With GGA-PBE, we obtain for Ga2AlN3 [Cm, no. 8] a hole effective mass (harmonic mean over directions) of 0.669 m₀.
With GGA-PBE, we obtain for PbHfO3 [I4/m, no. 87] a calculated band gap of 2.46 eV. Measurements on PbHfO3 (perovskite, Pbam) find a band gap of 3.4 eV (optical measurement).
Calculations on BaPbGe2O6 [P4/mmm, no. 123] (same cell size and shape as BaPbSn2O6) with GGA-PBE (remark: doubtful) yield an average DOS within approximately ±0.2 eV of the Fermi level of 0.184 states/eV per atom.
With GFN1-xTB (tight binding), we obtain for WC-type VN a volume per atom of 7.8 Å3/atom. Measurements on VN (Fm-3m) find a volume of 8.77 Å³/atom (diffraction).
With PBE+D3(BJ), we obtain for SnBi2S6 [R3, no. 146] a unit cell dimension a of 6.433 angstrom, a lattice constant c of 19.03 angstrom, a calculated density of 5.325 g/cc, an average nearest-neighbor distance ⟨d_NN⟩ of 2.617 angstrom, a minimum distance from S to its nearest neighbors of 2.534 angstrom and a longest S bond length in the first coordination shell of 2.823 angstrom.
Calculations on TaN [P63mc] with r²SCAN yield a wavenumber of the lowest-lying optical phonon at the Brillouin zone centre (negative if imaginary) of 87.36 cm⁻¹.
Calculations on CsYV2O7 [Pmc2_1, no. 26] with r²SCAN yield a maximum local spin moment of 0.000 μ_B.
With GGA-PBEsol, we obtain for HfNiSi2 [Pmn2_1, no. 31] (biaxially strained by +0.75% in the (001) plane) a unit cell dimension a of 3.859 angstrom, a cell length b of 5.658 angstrom, a lattice constant c of 5.098 angstrom, a calculated density of 8.753 g/cc, an average nearest-neighbor distance ⟨d_NN⟩ of 2.446 angstrom and a minimum distance from Ni to its nearest neighbors of 2.364 angstrom.
Calculations on KLaBi [I4/mmm, no. 139] (+6.75% [001]/[100] shear strain) with GGA-PBE yield an average DOS within approximately ±0.2 eV of the Fermi level of 0.636 states/eV per atom, a ΔE vs. the undeformed cell of 4.875 meV per atom and a shear component of the stress tensor of 0.553 GPa.
With DFT-LDA, we obtain for Cd5ZnS5Se [P2, no. 3] (+3% uniaxial deformation along [001]) a hole effective mass (harmonic mean over directions) of 0.224 m₀.
With GGA-PBE, we obtain for TiSiC2 [P3m1, no. 156] a hole effective mass (harmonic mean over directions) of 0.686 m₀.
Calculations on MoAl [Cmmm, no. 65] (+3% uniaxial deformation along [100]) with r²SCAN yield a calculated band gap of 0.00 eV.
With GGA-PBEsol, we obtain for ThAu2Al2 [P4/nmm, no. 129] (remark: without LO-TO splitting) an ω_max(Γ) of 348 cm⁻¹.
With DFT-LDA, we obtain for ordered Hf0.75Ti0.25O2 [Pmm2, no. 25] a volume per atom of 10.3 Å3/atom.
Calculations on RePdAs [P-62m, no. 189] with GGA-PBE yield a volume per atom of 15.1 Å3/atom.
Calculations on LuTe2 [P4/nmm, no. 129] with r²SCAN yield a calculated density of 8.437 g/cc, an average nearest-neighbor distance ⟨d_NN⟩ of 3.108 angstrom, a unit cell dimension a of 4.410 angstrom, a lattice constant c of 8.708 angstrom and an average distance from the Te site to its first coordination shell of 3.189 angstrom. In experiments on LuTe2 (P4/nmm), a = 4.222, c = 8.807 Å (Cu2Sb type).